{"compound": "YInS2Cl2", "system": "sheet", "method": "RPBE", "calculated smallest valence-to-conduction band gap at the same k-point [eV]": 3.022}
{"compound": "MnFe2Pd2Ni7", "space_group": "P4mm", "system": "+2% biaxial strain in the (001) plane", "method": "PBEsol", "magnetic moment [μ_B/atom]": 1.2}
{"compound": "Al4SbAs3", "space_group": "P-43m, no. 215", "system": "biaxial ε∥ = +2.25%, (001) plane", "method": "revTPSS", "energy relative to the unstrained structure [meV/atom]": 6.959, "average in-plane normal stress (+ tensile, − compressive) [GPa]": 2.038}
{"compound": "TiHfSr2O6", "space_group": "Amm2, no. 38", "method": "vdW-DF-C09", "remark": "doubtful: it includes the strain energy of another functional's geometry", "heat of formation [eV atom⁻¹]": -3.6}
{"compound": "Al2Ru3", "space_group": "P-6m2, no. 187", "method": "r2SCAN+rVV10", "mean atomic volume [A^3/atom]": 15}
{"compound": "Al3GaO6", "space_group": "R3, no. 146", "method": "HSE06@PBE", "calculated band gap [eV]": 7.0, "measured": "Al3GaO6 (alloy, R-3c): band gap = 7.88 eV (film, XPS energy-loss onset)"}
{"compound": "diamond-cubic Ge", "space_group": "Fd-3m", "method": "PBE", "G_VRH [GPa]": 44.70, "VRH Young's modulus [GPa]": 107.2, "second-order elastic constant C11 [GPa]": 104.2, "second-order elastic constant C12 [GPa]": 37.05, "second-order elastic constant C44 [GPa]": 54.15, "ν_VRH": 0.199, "measured": "shear modulus = 54.8 GPa, Young's modulus = 131.6 GPa (isotropic aggregate from single-crystal data), C11 = 128.4 GPa (diamond, 298 K), C12 = 48 GPa (cubic, single crystal, 298 K), C44 = 68.3 GPa (diamond, 298 K, ultrasound), Poisson's ratio = 0.278 (close to -s12/s11, cube-axis value)"}
{"compound": "W2Ta2CN", "space_group": "P2/m, no. 10", "system": "uniaxial strain ∥ [100]: -0.75%", "method": "r2SCAN", "maximum distance from Ta to its first-shell neighbors [angstrom]": 2.154, "mean transverse strain ε_trans [%]": 0.298}
{"compound": "TaLi3O4", "space_group": "I4/mmm, no. 139", "method": "HSE06", "calculated band gap [eV]": 3.0, "measured": "TaLi3O4 (alloy, Fm-3m): band gap = 4.65 eV"}
{"compound": "Al2NbTi3C2", "space_group": "P-3m1, no. 164", "system": "ordering with P-3m1 symmetry, 17% of pairs unlike", "method": "LDA", "density of states within about 0.4 eV of the Fermi energy [states/eV per atom]": 0.370, "ΔE relative to the P3m1 configuration [meV/atom]": -0.125}
{"compound": "Ni3SO6", "space_group": "R3", "method": "PET-OMat-S (machine-learned potential)", "bulk modulus [GPa]": 157}
{"compound": "RuHfN2", "space_group": "P-6m2, no. 187", "method": "PBEsol", "remark": "doubtful", "Fermi velocity averaged over the Fermi surface [10⁵ m/s]": 2.834}
{"compound": "Pd2ScHg", "space_group": "Fm-3m", "system": "on the lattice of Pd2AuHg", "method": "PBE", "density of states within about 0.2 eV of the Fermi energy [states/eV per atom]": 0.590}
{"compound": "SiGe2C", "space_group": "P-6m2, no. 187", "method": "PBE", "remark": "doubtful: differences from other cells or methods may come from unequal k-meshes, smearings or other settings", "lowest zone-centre optic mode frequency (negative when imaginary) [cm-1]": -33.25}
{"compound": "MgSnN2", "space_group": "R3m", "method": "LDA", "G_VRH [GPa]": 57.74, "VRH Young's modulus [GPa]": 150.9, "second-order elastic constant C11 [GPa]": 240.6, "second-order elastic constant C12 [GPa]": 93.59, "second-order elastic constant C13 [GPa]": 64.91, "second-order elastic constant C33 [GPa]": 242.4}
{"compound": "Cd4Mg2Se3Te3", "space_group": "P3m1, no. 156", "method": "MACE-MPA-0+D3(BJ) (machine-learned potential)", "remark": "without LO-TO splitting", "highest optical phonon frequency at Γ [cm-1]": 292}
{"compound": "Tl3ClBr2", "space_group": "P-6m2, no. 187", "system": "biaxial ε∥ = +1.2%, (0001) plane", "method": "PBE", "directionally averaged hole effective mass (harmonic mean) [m0]": 0.442, "energy relative to the unstrained structure [meV/atom]": 0.622, "average in-plane normal stress (+ tensile, − compressive) [GPa]": 0.252}
{"compound": "AlInO3", "space_group": "R3, no. 146", "system": "biaxial ε∥ = +2.25%, (0001) plane", "method": "PBEsol", "calculated band gap [eV]": 2.0}
{"compound": "NiBr2", "space_group": "R-3m, no. 166", "system": "+2.4% biaxial strain in (0001), no Poisson relaxation", "method": "PBE", "maximum site-projected spin moment [μ_B]": 1.412, "measured": "unstrained NiBr2 (CdCl2 type, R-3m): ordered moment = 2 μB (for Ni)"}
{"compound": "ZnSe", "space_group": "P63/mmc, no. 194", "method": "PBE+D3(BJ)", "energy relative to zinc blende [meV/atom]": 249.3}
{"compound": "Pb3CuZr5", "space_group": "P63/mcm, no. 193", "system": "biaxial ε∥ = +1%, (0001) plane", "method": "PBE", "(0001) out-of-plane strain [%]": -0.533}
{"compound": "SrZn2Ge2", "space_group": "I4/mmm", "method": "r2SCAN", "lattice parameter along the a axis [angstrom]": 4.386, "c-axis lattice parameter [angstrom]": 10.55, "crystal density [g/cm^3]": 5.953, "mean nearest-neighbour distance [angstrom]": 2.720, "min. Zn–1NN distance [angstrom]": 2.584, "maximum distance from Zn to its first-shell neighbors [angstrom]": 2.584, "measured": "a = 4.391, c = 10.632 Å (powder XRD)"}
{"compound": "Mo3ZrS8", "space_group": "Pmm2, no. 25", "method": "GFN1-xTB (tight binding)", "remark": "doubtful: it relaxed to a cell whose proportions differ from the given one's by over 8%", "bulk modulus [GPa]": 52}
{"compound": "C15 Fe2Zr", "space_group": "Fd-3m, no. 227", "system": "uniaxial strain ∥ [110]: -0.75%", "method": "PBEsol", "crystal density [g/cm^3]": 8.106, "mean nearest-neighbour distance [angstrom]": 2.582, "min. Zr–1NN distance [angstrom]": 2.860, "maximum distance from Zr to its first-shell neighbors [angstrom]": 3.006, "mean transverse strain ε_trans [%]": 0.226, "measured": "unstrained Fe2Zr (C15 Laves, Fd-3m): density = 7614 kg/m³ (polycrystal, theoretical density from lattice constant, XRD)"}
{"compound": "Pb2HfTiO6", "space_group": "P4/mmm", "system": "at 15 GPa", "method": "PBEsol", "lattice parameter along the a axis [angstrom]": 3.941, "c-axis lattice parameter [angstrom]": 7.805, "crystal density [g/cm^3]": 10.09, "mean nearest-neighbour distance [angstrom]": 2.091, "min. O–1NN distance [angstrom]": 1.873, "maximum distance from O to its first-shell neighbors [angstrom]": 2.029}
{"compound": "GaAl3P2As2", "space_group": "R3m", "method": "rSCAN", "mean atomic volume [A^3/atom]": 22}
{"compound": "TaNb", "space_group": "P4/nmm", "system": "-2% biaxial strain in the (001) plane", "method": "PBE", "mean atomic volume [A^3/atom]": 18}
{"compound": "SnSbBr", "space_group": "P3m1, no. 156", "method": "r2SCAN+rVV10", "lowest zone-centre optic mode frequency (negative when imaginary) [cm-1]": -27.59}
{"compound": "ScGe2SbTe5", "space_group": "P3m1, no. 156", "system": "biaxial ε∥ = -2%, (0001) plane", "method": "HSE06", "calculated band gap [eV]": 0.6}
{"compound": "cubic ZrN", "method": "CHGNet 0.3.0 (machine-learned potential)", "G_VRH [GPa]": 48.02, "VRH Young's modulus [GPa]": 134.3, "second-order elastic constant C11 [GPa]": 289.8, "second-order elastic constant C12 [GPa]": 185.0, "second-order elastic constant C44 [GPa]": 45.29, "ν_VRH": 0.398, "measured": "shear modulus = 159 GPa (NaCl type), Young's modulus = 510 GPa (fcc), C11 = 471 GPa (rock salt), C12 = 88 GPa (295 K, neutron scattering), C44 = 138 GPa (rock salt), Poisson's ratio = 0.25"}
{"compound": "CdS", "space_group": "P63mc, no. 186", "method": "LDA", "directionally averaged hole effective mass (harmonic mean) [m0]": 0.226, "measured": "CdS (wurtzite, P63mc): hole mass = 0.8 m_e"}
{"compound": "Co4ScLiSe8", "space_group": "F-43m, no. 216", "method": "PET-OMat-S (machine-learned potential)", "bulk modulus [GPa]": 70}